At the DFT-r2SCAN level, monoclinic LuY₂La₃Sb₃As₃ (Cm, no. 8) shows a mass per unit volume of 6.391 g/cm³, an average nearest-neighbor distance of 3.013 Å, a unit-cell parameter a of 7.551 Å, a cell parameter along the b axis of 13.08 Å, a cell length c of 7.583 Å and a β (conventional cell) of 109.4 degrees.
At the DFT-PBEsol level, tetragonal Zn₂Hg₃Te₅ (I4̄m2, no. 119) (ε_[001] = +2.4%, uniaxial) shows a theoretical energy gap of 0.00 eV.
According to optPBE-vdW, rhombohedral Co₃Si₂ (R3̄m, no. 166) has a cell volume per atom of 12.1 Å³ per atom.
At the DFT-HSE06 level, tetragonal VY₂AsO₈ (I4̄m2, no. 119) shows a theoretical energy gap of 5.06 eV.
At the DFT-r2SCAN level, CdPbF6 (R-3) shows a lowest zone-center optical phonon frequency (negative if imaginary) of -44.54 cm^-1, an average high-frequency dielectric constant of 3.165 and a polarization-averaged long-wavelength refractive index of 1.779.
At the HSE06+D3(BJ) level, rhombohedral Ga₂In₂S₃Se (R3m, no. 160) ((0001) biaxial strain, ε = -1%) shows a theoretical smallest valence-to-conduction band gap at the same k-point of 1.882 eV, an energy relative to the unstrained structure of 1.765 meV atom⁻¹ and an average in-plane stress (σ_xx + σ_yy)/2 (tensile > 0) of -1.213 GPa.
At the DFT-r2SCAN level, monoclinic SrBaH₃Br (C2/m, no. 12) shows a hole effective mass (harmonic mean over directions) of 0.397 m0, a highest zone-center phonon frequency of the computed cell of 1016 cm^-1 and an energy relative to the composition-weighted average of Ba₂H₃Br and Sr₂H₃Br in their P3̄m1 forms of 7.373 meV atom⁻¹.
According to SevenNet-l3i5 (machine-learned potential), FeCo2Pt (P4/mmm) (remark: without LO-TO splitting) has a top zone-centre optical mode of 240 cm^-1.
At the DFT-r2SCAN level, tetragonal SnZnNa₂Te₄ (I4̄, no. 82) (remark: doubtful) shows a conduction-band effective mass of 1.05 m0.
At the DFT (LDA) level, rhombohedral CdMgS₂ (R3m, no. 160) shows a cell volume per atom of 23.0 Å³ per atom.
At the DFT-PBEsol level, InGaPoSe2 (Cc) shows a Voigt–Reuss–Hill shear modulus of 11.54 GPa, a Young's modulus (Voigt–Reuss–Hill average) of 28.62 GPa, a Poisson's ratio (Voigt–Reuss–Hill average) of 0.241, a polycrystalline longitudinal sound velocity of 2.400 km/s and an aggregate shear-wave velocity V_S of 1.403 km/s.
According to rVV10, hexagonal MoTiS₂Te₂ (P6̄m2, no. 187) has a net magnetization of 0.04 μB per atom.
According to DFT-r2SCAN, HfZrAsP (R3m) has a D(E) averaged from about 0.2 eV below to about 0.2 eV above E_F of 0.141 states/eV per atom.
According to DFT (LDA), hexagonal CuIn (P6₃/mmc, no. 194) (external pressure of 10 GPa) has a D(E) averaged from about 0.2 eV below to about 0.2 eV above E_F of 0.420 states/eV per atom and a ⟨v_F⟩ of 10.53 10⁵ m/s.
According to DFT-r2SCAN, MgSe2 (Pnnm) has a cell volume per atom of 23.1 Å³ per atom.
At the DFT-HSE06 level, cubic InCuAg₂ (F4̄3m, no. 216) (remark: doubtful: it includes the strain energy of another functional's geometry) shows an enthalpy of formation of -0.02 eV/atom.
According to SevenNet-0 (machine-learned potential), trigonal Hf₃C₂O (P3̄m1, no. 164) has an enthalpy of formation of -1.58 eV/atom.
At the DFT-r2SCAN level, MgZnPbSnS4 (P2/m) (+2.4% uniaxial strain along [010]) shows an energy relative to the unstrained structure of 2.358 meV atom⁻¹ and an axial stress under uniaxial loading (tensile positive) of 1.455 GPa.
At the DFT (LDA) level, rhombohedral Al₅N₂P₂Sb (R3m, no. 160) (uniaxial strain ∥ [112̄0]: +2.25%, transverse dimensions constant) (remark: doubtful) shows a D(E) averaged from about 0.2 eV below to about 0.2 eV above E_F of 0.200 states/eV per atom.
According to DFT-r2SCAN, rhombohedral barium titanate (R3m, no. 160) (ε_[11̄00] = -2.4%, uniaxial) has a cell volume per atom of 12.8 Å³ per atom. Experiment gives unstrained BaTiO3 (R3m) a volume of 12.84 Å³/atom (diffraction).
At the DFT-r2SCAN level, triclinic Sc₂MgSe₂Te₂ (P1, no. 1) shows a lowest zone-center optical phonon frequency (negative if imaginary) of 53.20 cm^-1, an average high-frequency dielectric constant of 5.479 and a polarization-averaged long-wavelength refractive index of 2.341.
According to DFT-PBEsol, orthorhombic GaTiSi (Cmcm, no. 63) has a cell volume per atom of 14.7 Å³ per atom.
At the MACE-MPA-0+D3(BJ) (machine-learned potential) level, trigonal Cu₂ScYO₄ (P3̄m1, no. 164) (remark: without LO-TO splitting) shows a top zone-centre optical mode of 732 cm^-1.
According to SevenNet-0 (machine-learned potential), tetragonal AuNi₂Pt₃ (P4/mmm, no. 123) has a lowest zone-center optical phonon frequency (negative if imaginary) of 31.10 cm^-1.